DFT results

* Al₄NbZr (space group F4̄3m), +0.5% (001) biaxial strain: DFT-PBEsol wavenumber of the lowest-lying optical phonon at the Brillouin zone centre (negative if imaginary) 138.1 cm⁻¹
* Ga₃AlTe₆ (space group P1): DFT-PBEsol enthalpy of formation -0.3 eV per atom
* PtGe₂ (space group Pnnm), +3.6% uniaxial deformation along [001], cell otherwise fixed: DFT (r2SCAN) wavenumber of the lowest-lying optical phonon at the Brillouin zone centre (negative if imaginary) 80.78 cm⁻¹
* Ga₂Au₂Te₃Se (space group C2): DFT (r2SCAN) enthalpy of formation -0.3 eV per atom
* orthorhombic perovskite InYO₃, under +1.5% shear between [001] and [010]: HISS theoretical band gap 5.2 eV [experiment: unstrained InYO3 (P63cm): band gap 3.8 eV (powder, diffuse reflectance edge)]
* SnHgCu₂S₄ (space group I4̄2m): MACE-MPA-0 (machine-learned potential) atomic volume 22 Å^3/atom
* Y₂Ba₂AsP (space group Imma), lattice parameters set to Ba₂Sc₂AsP values: PET-OMAD-S (machine-learned potential) (remark: without LO-TO splitting) highest-frequency Γ mode without LO–TO splitting 248 cm⁻¹
* Ga₂Al₃ZnCa₃ (space group P6̄2m): optB88-vdW (remark: doubtful: it includes the strain energy of another functional's geometry) enthalpy of formation -0.4 eV per atom
* Bi₄Se₄IBr₂Cl (space group Cm): rVV10 enthalpy of formation -0.7 eV per atom
* CrWSi₂C₄ (space group P3m1), lattice parameters set to WMoSi₂C₄ values: DFT-PBEsol (remark: without LO-TO splitting) highest-frequency Γ mode without LO–TO splitting 762 cm⁻¹
* VLuS₄ (space group C2/c), lattice parameters set to LuNbS₄ values: DFT (r2SCAN) wavenumber of the lowest-lying optical phonon at the Brillouin zone centre (negative if imaginary) -54.97 cm⁻¹
* GaAl₃Co₆Sr₂ (space group P6̄m2): SevenNet-0 (machine-learned potential) aggregate shear-wave velocity V_S 3.020 km s⁻¹, Debye temperature derived from elastic moduli 398.1 K
* orthorhombic BaSi₂ (space group Pnma), under uniaxial strain of -3% in the [010] direction: DFT (r2SCAN) wavenumber of the lowest-lying optical phonon at the Brillouin zone centre (negative if imaginary) 54.25 cm⁻¹
* Sn₂Pd (space group Fm3̄m), under uniaxial strain of -1.5% in the [001] direction: DFT (r2SCAN) atomic volume 23 Å^3/atom [experiment: unstrained Sn2Pd (I41/acd): volume 21.37 Å³/atom (diffraction)]
* In2PbBr2I2 (space group C2/m), +0.8% biaxial strain in the (100) plane: DFT (r2SCAN) strain-induced change in total energy 0.319 meV/atom, avg. in-plane stress (+ = tension) 0.160 GPa
* RhIr₂Fe (space group I4̄m2), pressurized to 2 GPa: DFT (r2SCAN) wavenumber of the lowest-lying optical phonon at the Brillouin zone centre (negative if imaginary) 133.8 cm⁻¹